formula  symmetry  functional  remark  result  expt.
Cs2Au2Se3  C2/c  DFT-HSE06  -  calculated min. direct gap 2.14 eV  -
NaPF₆ (sodium hexafluorophosphate)  P6₃/m, #176  DFT-HSE06  -  calculated min. direct gap 9.92 eV  -
AuIn2SnP3  P3m1  DFT-HSE06  -  calculated min. direct gap 0.84 eV  -
Sc₂Se₃ (scandium sesquiselenide)  Fddd, #70  DFT-HSE06  -  calculated min. direct gap 1.47 eV  band gap = 2.13 eV
CsSnI₃ (caesium tin iodide)  Pnma, #62  DFT-HSE06  -  calculated min. direct gap 1.08 eV  -
Li3SbO4  P2/c  DFT-HSE06  -  calculated min. direct gap 5.30 eV  -
Al₄SiAs₂S  I4̄2m, #121  HSE06+D3  -  calculated min. direct gap 2.03 eV; crystal density 3.06 g/cm3  -
PdGeF₆  R3̄, #148  DFT-HSE06  -  calculated min. direct gap 4.29 eV; crystal density 4.54 g/cm3  -
CaCrO(AsO4)  C2/c  r²SCAN+U  -  calculated min. direct gap 2.20 eV  -
MgBeO2  Pna21  DFT-HSE06  -  calculated min. direct gap 6.56 eV  -
Mo₃Li₂N₂S₄  Cm, #8  DFT-HSE06  -  calculated min. direct gap 1.87 eV  -
AlZnRhTi  F4̄3m, #216  r²SCANh  -  calculated min. direct gap 1.51 eV; crystal density 7.13 g/cm3  -
FeNiF₆  P4/m, #83  r²SCAN+U  -  calculated min. direct gap 1.47 eV  -
KNiCl3  Pm-3m  DFT-HSE06  -  calculated min. direct gap 3.54 eV  -
InTlO₂F₂  Fdd2, #43  DFT-HSE06  -  calculated min. direct gap 1.86 eV  -
NaCrH4  C2/c  DFT-r2SCAN  -  calculated min. direct gap 1.63 eV  -
Fe7(AsO4)6  P-1  r²SCAN+U  -  calculated min. direct gap 1.06 eV  -
NdLiS₂  P4/mmm, #123  DFT-HSE06  4f levels left out  calculated min. direct gap 1.07 eV  -
ThSc₂SrO₆  Pmc2₁, #26  DFT-r2SCAN  -  calculated min. direct gap 4.72 eV  -
AuK₃Se₂  R3̄c, #167  DFT-HSE06  -  calculated min. direct gap 3.15 eV; crystal density 3.67 g/cm3; formation energy with respect to competing phases -59 meV atom⁻¹  -
CoCs₂H₇  P4̄2m, #111  DFT-r2SCAN  -  calculated min. direct gap 1.35 eV  -
Na₂RbBN₂  I4/mmm, #139  DFT-HSE06  -  calculated min. direct gap 3.69 eV  -
LiMg2InTe4  Pc  r²SCAN+rVV10  -  calculated min. direct gap 2.14 eV  -
MnCl3  R-3  DFT-HSE06  -  calculated min. direct gap 1.20 eV; crystal density 2.97 g/cm3  -
Cs₂AgInBr₆ (caesium silver indium bromide)  P3̄m1, #164  HSEsol  -  calculated min. direct gap 2.91 eV; crystal density 4.70 g/cm3; formation energy with respect to competing phases -1 meV atom⁻¹  Cs2AgInBr6 (Fm-3m): optical gap = 2.36 eV (powder, diffuse reflectance)
Fe₃Mg₂KS₇  R3m, #160  DFT-r2SCAN  -  calculated min. direct gap 0.63 eV  -
ordered LuGa₀.₅Al₀.₅O₃  P2₁/c, #14  DFT-HSE06  -  calculated min. direct gap 6.70 eV; crystal density 8.74 g/cm3; formation energy with respect to competing phases 34 meV atom⁻¹  -
Li5Cu3S4  Pm  r²SCANh  -  calculated min. direct gap 2.48 eV; crystal density 3.56 g/cm3; formation energy with respect to competing phases 20 meV atom⁻¹  -
Os₂Zr₂Ba₃O₁₂  Pn3̄m, #224  DFT-HSE06  -  calculated min. direct gap 1.36 eV; crystal density 7.29 g/cm3  -
TlTeO₃F₃  R3, #146  DFT-HSE06  -  calculated min. direct gap 2.43 eV  -
NaVCl3  Cmcm  r²SCAN+U  -  calculated min. direct gap 3.09 eV  -
BeCs₂HBr₃  Pnma, #62  HSE06+D3  -  calculated min. direct gap 6.31 eV; crystal density 3.97 g/cm3  -